{"formula": "orthorhombic Ta3Ag", "sg": "Cmmm, no. 65", "case": "at p = 8 GPa", "xc": "DFT (LDA)", "volume per atom [Å^3/atom]": 16}
{"formula": "tetragonal Ga4Bi2SeS", "sg": "I-4m2, no. 119", "xc": "hybrid DFT (HSE06)", "volume per atom [Å^3/atom]": 23}
{"formula": "Heusler FeCo2Ge", "sg": "Fm-3m, no. 225", "case": "biaxial ε∥ = -1%, (110) plane", "xc": "SOGGA", "volume per atom [Å^3/atom]": 11}
{"formula": "rhombohedral MoPd3", "sg": "R-3m, no. 166", "xc": "DFT (r2SCAN)", "volume per atom [Å^3/atom]": 15}
{"formula": "orthorhombic GaAlPAs", "sg": "Pmm2, no. 25", "case": "biaxial ε∥ = +1.5%, (100) plane", "xc": "GFN1-xTB (tight binding)", "volume per atom [Å^3/atom]": 23}
{"formula": "trigonal TaTi2O6", "sg": "P-31m, no. 162", "case": "P-31m site ordering, fraction of unlike pairs = 67%", "xc": "DFT (r2SCAN)", "volume per atom [Å^3/atom]": 11}
{"formula": "CoSn2", "sg": "I4/mcm", "case": "+3% uniaxial strain along [100]", "xc": "DFT-PBEsol", "volume per atom [Å^3/atom]": 18, "lab value": "unstrained CoSn2 (I4/mcm): volume 18.42 Å³/atom (diffraction)"}
{"formula": "D022 VAl3", "sg": "I4/mmm", "case": "+1% biaxial strain in the (110) plane", "xc": "DFT (r2SCAN)", "volume per atom [Å^3/atom]": 15}
{"formula": "rhombohedral Mg2Zn3SSe4", "sg": "R3m, no. 160", "case": "biaxial ε∥ = -1.5%, (10-10) plane", "xc": "DFT (r2SCAN)", "volume per atom [Å^3/atom]": 23}
{"formula": "Hg2ZnSe3", "sg": "P-3m1", "xc": "DFT (r2SCAN)", "volume per atom [Å^3/atom]": 22}
{"formula": "Sn2HfO4", "sg": "P42/mbc", "xc": "DFT-PBEsol", "volume per atom [Å^3/atom]": 17}
{"formula": "hexagonal Sc3Hf3MnTeSe", "sg": "P-6, no. 174", "case": "spin-unpolarized", "xc": "DFT-PBEsol", "volume per atom [Å^3/atom]": 20}
{"formula": "tetragonal YRu4Si6", "sg": "I-42m, no. 121", "xc": "MACE-MPA-0 (machine-learned potential)", "volume per atom [Å^3/atom]": 16}
{"formula": "BaTiSe3", "sg": "Pm-3m", "xc": "DFT-PBEsol", "volume per atom [Å^3/atom]": 25}
{"formula": "trigonal Sr3Ag2Zn2P4", "sg": "P-3m1, no. 164", "case": "biaxial ε∥ = +1.2%, (10-10) plane", "xc": "DFT (r2SCAN)", "volume per atom [Å^3/atom]": 23}
{"formula": "tetragonal Mn3FePd2", "sg": "P4/mmm, no. 123", "xc": "DFT-PBEsol", "volume per atom [Å^3/atom]": 13}
{"formula": "orthorhombic C2Cl4N3P", "sg": "Cmcm, no. 63", "case": "at p = 1.5 GPa", "xc": "rVV10", "volume per atom [Å^3/atom]": 18}
{"formula": "rhombohedral SbGaF6", "sg": "R-3, no. 148", "xc": "hybrid DFT (HSE06)", "volume per atom [Å^3/atom]": 16}
{"formula": "monoclinic RbGdSeS", "sg": "P2/m, no. 10", "xc": "r2SCAN0", "volume per atom [Å^3/atom]": 30}
{"formula": "ZrTaTi6", "sg": "Amm2", "xc": "HSEsol", "volume per atom [Å^3/atom]": 18}
{"formula": "SrAuAg", "sg": "C2/m", "xc": "SevenNet-l3i5 (machine-learned potential)", "volume per atom [Å^3/atom]": 26}
{"formula": "tetragonal Mn2FeGa", "sg": "P4/mmm, no. 123", "xc": "DFT-PBEsol", "volume per atom [Å^3/atom]": 12}
{"formula": "trigonal B4P2BiSb", "sg": "P3m1, no. 156", "xc": "PET-OMAD-S (machine-learned potential)", "volume per atom [Å^3/atom]": 15}
{"formula": "cubic Li4HF3", "sg": "Pm-3m, no. 221", "case": "[111] axis strained uniaxially by +0.75%", "xc": "DFT (r2SCAN)", "volume per atom [Å^3/atom]": 8}